DFT results

Q: What does PBEsol give for neutral antisite La on the Pd sublattice (La(Pd)) in lanthanum palladium arsenide La₂PdAs₂ (P6₃/mmc, No. 194) (30-atom cell, μi = μi(pure element))?
A: The ΔEf is 2.28 eV.

Task: estimate the DD-RSH-CAM result for As on the P site (As(P)) in barium gold phosphide Ba₂AuP (R3m, No. 160) (sublattice concentration 1/7).
Answer: computed maximum gap around the Fermi energy 1.410 eV and computed HOMO-LUMO gap 1.410 eV

Task: estimate the PET-OMat-S+D3(BJ) (machine-learned potential) result for the (010) surface of Cd3Se2Te (Fdd2) (13.2 Å film).
Answer: surface energy per unit area 0.39 J/m²

Task: estimate the LAK result for ε-silver vanadium oxide (C2/m, No. 12).
Answer: computed maximum gap around the Fermi energy 1.176 eV and computed HOMO-LUMO gap 1.176 eV
Measurements on Ag2V4O11 (C2/m) find a band gap of 2.0 eV (nanostructure, diffuse reflectance).

Task: estimate the PBEsol result for a neutral O interstitial in CdZn5SeTe5 (P3m1) (48-atom cell).
Answer: computed maximum gap around the Fermi energy 0.963 eV and computed HOMO-LUMO gap 0.963 eV

Q: What does PBEsol give for the (110) surface of Sc2NiAl (P4/mmm) (11.3 Å film)?
A: The DOS near EF (about ±0.2 eV) is 0.827 states/eV per atom.

Task: estimate the HSE12s result for the (11-20) surface of VHfNbC3 (P3m1) (9.4 Å film).
Answer: work function 3.64 eV

Q: What does SOGGA give for a neutral B interstitial defect (Bᵢ) in Mg-Au-In compound Mg₂AuIn (P4/mmm, No. 123) (supercell of 32 atoms)?
A: The DOS near EF (about ±0.4 eV) is 0.341 states/eV per atom.

Q: What does r²SCAN+SOC give for a (100)-oriented surface of calcium palladium antimonide Ca₂Pd₃Sb₂ (C2/m, No. 12) (14.9 Å thick layer)?
A: The work function is 3.62 eV.

Q: What does r²SCAN0 give for a neutral O vacancy defect (Vac(O)) (site 3 of 8) in ordered Mg₀.₃₇₅Zn₀.₆₂₅O (R3m, No. 160) (supercell of 48 atoms)?
A: The computed HOMO-LUMO gap is 1.663 eV.

Task: estimate the r²SCAN+rVV10 result for Na₃SbCo₂O₆ (010) (C2/m, No. 12) (4.5 Å thick layer) (remark: doubtful: it includes the strain energy of another functional's geometry).
Answer: surface energy per unit area 1.06 J/m²

Task: estimate the r2SCAN result for the (10-10) surface of BaPdO3 (P63mc) (14.7 Å film).
Answer: computed band gap 1.75 eV

Task: estimate the SOGGA result for the Mg-Hf-Zn compound MgHfZn₂ (Fm3̄m, No. 225) (remark: doubtful: it includes the strain energy of another functional's geometry).
Answer: ΔEf -0.13 eV/atom

Task: estimate the TASK result for the (101) surface of BaFe2Se4 (I4/m) (4.3 Å film) (remark: not the ground state; doubtful).
Answer: work function 4.30 eV

Task: estimate the r2SCAN result for a (100)-oriented surface of calcium manganese ruthenium silicide CaMnRuSi₂ (I4̄m2, No. 119) (4.0 Å thick layer).
Answer: mean nearest-neighbour (NN) spacing 2.515 Å, film thickness measured between the outermost atomic centers 3.276 Å and minimum distance between any two atoms 2.331 Å

Task: estimate the HSE06 result for Lu substituting for La in La3MnAlS7 (P63) (1 in 6) (remark: not the ground state).
Answer: energy of substitution 0.91 eV